Computed values

compound & symmetry & theory & calculated band gap [eV] & experiment \\
\hline
cubic Ag2Pt2O7 & Fd-3m & r2SCAN & 0.00 & - \\
trigonal KCa4Hg2TlC16 & P-3m1 & r2SCAN+rVV10 & 0.00 & - \\
trigonal Cs3ReO5 & P3_121 & HSE06 & 4.31 & - \\
orthorhombic Ca3HfSnO7 & Pmc2_1 & HSE06 & 4.42 & - \\
GaAl2Se3 & P63/mcm & G0W0 with spin-orbit coupling & 2.56 & - \\
tetragonal NaLiSrGeO4 & I-4 & HSE06 & 5.65 & - \\
hexagonal ordered GaTe0.5Se0.5 & P-6m2 & HSE06 & 1.02 & GaTe0.5Se0.5 (alloy, monoclinic, C2/m): band gap = 1.8 eV (nanostructure, photoluminescence) \\
TlCa5Ge9O24 & P1 & HSE06 & 1.74 & - \\
tetragonal Ce4NiSb4 & I-42m & r2SCAN & 0.00 & - \\
tetragonal LaCuSb2 & I4/mmm & r2SCAN & 0.00 & LaCuSb2 (P4/nmm): band gap = 0 eV (a metal, no gap) \\
cubic Ba4GeP4 & P-43n & HSE06 & 1.69 & - \\
CaMn6Sn6 & P6/mmm & r2SCAN & 0.00 & - \\
wurtzite-derived Mg2SbN3 & - & HSE06 & 2.73 & - \\
monoclinic lead aluminate (PbAl2O4) & Cm & HSE06 & 4.56 & - \\
Ca6Mg2As2Te5 & R-3m & r2SCAN+rVV10 & 1.75 & - \\
rhombohedral lanthanum aluminum oxide & - & QSGW & 7.14 & band gap = 5.5 eV (rhombohedral perovskite, single crystal, 300 K, VUV optical absorption) \\